compound & symmetry & system & experiment & method & result \\
\hline
D019 Fe3Ge & - & up-down-up-down spin configuration & Fe3Ge (hexagonal DO19, P63/mmc): saturation moment per atom 1.637 μB (5 K, VSM magnetometry) & LDA & magnetic moment 0.0 μ_B/atom \\
In2Al2B3N7 & Imm2 & - & - & PBEsol & shear modulus (VRH average) 123.8 GPa; Young's modulus (Voigt–Reuss–Hill average) 314.9 GPa; Poisson's ratio (Voigt–Reuss–Hill average) 0.272; longitudinal wave velocity of the polycrystalline aggregate 8.711 km/s; shear sound speed (polycrystalline) 4.879 km/s \\